{"formula": "InGaO3", "sg": "#8", "xc": "HSE03", "theoretical E_gap [eV]": 2.53, "lab value": "InGaO3 (β-Ga2O3 type, C2/m): band gap = 3.3 eV (approximate)"}
{"formula": "In4NSb3", "sg": "P3m1", "xc": "GGA-PBEsol", "density of states within about 0.2 eV of the Fermi energy [states/eV per atom]": 0.218}
{"formula": "Nb3ZrO8", "sg": "#65", "case": "+3.6% (010) biaxial strain, out-of-plane dimension fixed", "xc": "GGA-PBEsol", "remark": "doubtful: the average over energy may be far from the value at the Fermi level itself, and can even change the other way", "density of states within about 0.4 eV of the Fermi energy [states/eV per atom]": 0.850}
{"formula": "ordered Co2Hf0.5Zr0.5Si2", "sg": "#12", "case": "-3% strain along the [100] axis, no transverse cell relaxation", "xc": "GGA-PBEsol", "⟨dNN⟩ [Å]": 2.319, "shortest Co–neighbor distance in the first coordination shell [Å]": 2.191, "distance from Co to its farthest first-shell neighbor [Å]": 2.211}
{"formula": "ordered GaSe0.5S0.5", "sg": "#186", "case": "+1% [1-100] uniaxial strain", "xc": "PBE+D3(BJ)", "average volume per atom [Å³/atom]": 23.1}
{"formula": "BC2N", "sg": "#17", "xc": "GGA-PBE", "theoretical E_gap [eV]": 2.15, "lab value": "BC2N (phase not stated): band gap = 2.0 eV"}
{"formula": "ZrMoSi2", "sg": "#47", "xc": "PET-OMAD-S (machine-learned potential)", "polycrystalline shear modulus in the Voigt-Reuss-Hill approximation [GPa]": 69.44, "Hill-averaged Young's modulus [GPa]": 182.1, "polycrystalline Poisson's ratio ν (Hill average)": 0.311, "polycrystalline longitudinal sound velocity [km s⁻¹]": 6.269, "isotropic aggregate VS [km s⁻¹]": 3.282, "Debye temperature derived from elastic moduli [K]": 436.8}
{"formula": "Mn3Co4", "sg": "R-3m", "case": "-3% biaxial strain in the (0001) plane", "xc": "PET-OMat-S (machine-learned potential)", "average volume per atom [Å³/atom]": 9.8}
{"formula": "Mo2SSe2Te", "sg": "P3m1", "case": "P3m1 order with 23% unlike pairs", "xc": "GGA-PBE", "remark": "doubtful: it includes the strain energy of another functional's geometry", "E − E(P3m1 order, 31% unlike pairs) [meV atom⁻¹]": -6.966}
{"formula": "Hf2CS2", "sg": "#139", "xc": "GGA-PBEsol", "remark": "doubtful", "density of states within about 0.2 eV of the Fermi energy [states/eV per atom]": 0.067}
{"formula": "GeBi2SeTe3", "case": "free-standing 2D crystal", "xc": "GGA-PBE", "remark": "doubtful", "electron affinity χ [eV]": 5.08}
{"formula": "chalcopyrite CuTlSe2", "case": "-1.5% equibiaxial strain in (110)", "xc": "PET-OMAD-S (machine-learned potential)", "average volume per atom [Å³/atom]": 24.7, "lab value": "unstrained CuTlSe2 (I-42d): volume = 24.81 Å³/atom (diffraction)"}